DFT results

PET-MAD-S 1.6+D3(BJ) (machine-learned potential) predicts that La₂NiCdO₆ in R3̄ (R3̄ configuration, 57% heteroatomic pairs) has a volume of 12.4 Å^3/atom.
MACE-MPA-0 (machine-learned potential) gives InGaAl₁₀N₁₀As₂ in P1 a volume of 12.8 Å^3/atom.
DFT (PBEsol) gives Fe₂PbSi in P4/mmm a volume of 14.8 Å^3/atom.
r2SCAN meta-GGA gives SrMoO₄ in I4/mcm a volume of 14.6 Å^3/atom. In experiments on SrMoO4 (I41/a), the volume is 14.55 Å³/atom (diffraction).
HSE06 hybrid DFT gives ZrNb₄Co in P4/mmm a volume of 17.2 Å^3/atom.
r2SCAN meta-GGA gives BaAl₂O₄ in P6₃22 (ε_[0001] = -1.2%, uniaxial) a volume of 14.8 Å^3/atom. When unstrained BaAl2O4 (P6322) is measured, the volume is 14.88 Å³/atom (diffraction).
r2SCAN meta-GGA predicts that InGa2P2Sb in Imm2 (+1% biaxial strain in the (010) plane) has a volume of 24.9 Å^3/atom.
LAK gives In₂B₃N₅ in I4̄m2 (pressurized to 2 GPa) a volume of 9.2 Å^3/atom.
r2SCAN-L predicts that Cs2NaSmCl6 in Fm-3m has a volume of 31.0 Å^3/atom.
HSE12 gives LiNbIrIn in F4̄3m a volume of 15.6 Å^3/atom.
Stillinger-Weber (force field) gives Zn₅HgSe₃Te₃ in P3m1 a volume of 26.4 Å^3/atom.
r2SCAN meta-GGA predicts that MnPbTeO₆ in P312 (remark: not the ground state) has a volume of 13.6 Å^3/atom.
HSE06 hybrid DFT predicts that HfNb6C2N5 in Imm2 has a volume of 10.9 Å^3/atom.
MS1 gives Ca₂OSe in P4/nmm a volume of 21.3 Å^3/atom.
r2SCAN meta-GGA gives PbSi₄C₄Sn in Cm a volume of 13.8 Å^3/atom.
r2SCAN+D3(BJ) predicts that NbNO₂F₆ in C2/m (pressurized to 0.5 GPa) (remark: doubtful) has a volume of 12.9 Å^3/atom.
PET-MAD-S 1.6 (machine-learned potential) gives PbMgF₄ in Cmcm a volume of 13.6 Å^3/atom.
DFT (PBEsol) gives Zr3NiO in Cmcm (-3% biaxial strain in the (001) plane) a volume of 15.0 Å^3/atom.
DFT (PBEsol) predicts that Co₂Pt₂Ni₃ in Cmmm has a volume of 12.0 Å^3/atom.
SevenNet-0 (machine-learned potential) gives ZnGeO₃ in Amm2 a volume of 14.8 Å^3/atom.
MACE-MPA-0 (machine-learned potential) gives Sb₄S₂SeTe₃ in Imm2 a volume of 28.9 Å^3/atom.
HSE06 hybrid DFT gives tetragonal LaVO4 in I41/amd (+2.25% biaxial strain in the (001) plane) a volume of 15.6 Å^3/atom. In the lab, unstrained LaVO4 (P21/c) shows a volume of 13.90 Å³/atom (293 K, diffraction).
PET-MAD-S 1.6 (machine-learned potential) predicts that Fr₂AgF₆ in Fm3̄m has a volume of 20.7 Å^3/atom.
SevenNet-0 (machine-learned potential) predicts that CsCl-type PuTe has a volume of 27.5 Å^3/atom. Measurements on PuTe (Fm-3m) find a volume of 29.55 Å³/atom (diffraction).